NiO (Fm-3m) by HSE → B (HSE06) 212 GPa, shear modulus calculated with the HSE06 hybrid functional 108 GPa, Young's modulus calculated with HSE06 276 GPa [expt.: bulk modulus = 205 GPa, shear modulus = 90.77 GPa (single crystal, 298 K), Young's modulus = 231.9 GPa (single crystal, 298 K)]
CaLaAlO$_4$ (I4mm, no. 107) by HSE → B (HSE06) 169 GPa, shear modulus calculated with the HSE06 hybrid functional 92 GPa, Young's modulus calculated with HSE06 234 GPa
Sc2TiO5 (Cmc21) by HSE → B (HSE06) 175.1 GPa, shear modulus calculated with the HSE06 hybrid functional 74 GPa, Young's modulus calculated with HSE06 195 GPa
AgTiF$_6$ (P-1, no. 2) by HSE (remark: relaxed again to a b axis 12% longer than its try's) → B (HSE06) 11 GPa, shear modulus calculated with the HSE06 hybrid functional 13 GPa, Young's modulus calculated with HSE06 27 GPa
Mg2PN3 (Cmc21) by HSE → B (HSE06) 164.2 GPa, shear modulus calculated with the HSE06 hybrid functional 95 GPa, Young's modulus calculated with HSE06 239 GPa
MgAl$_2$SiN$_4$ (Pmn2$_1$, no. 31) by HSE → B (HSE06) 201 GPa, shear modulus calculated with the HSE06 hybrid functional 122.3 GPa, Young's modulus calculated with HSE06 305 GPa
HgPt$_3$O$_6$ (Cmmm, no. 65) by HSE → B (HSE06) 229.9 GPa, shear modulus calculated with the HSE06 hybrid functional 80 GPa, Young's modulus calculated with HSE06 216 GPa
ZrGe$_2$ (Cmcm, no. 63) by HSE → B (HSE06) 120 GPa, shear modulus calculated with the HSE06 hybrid functional 83 GPa, Young's modulus calculated with HSE06 202 GPa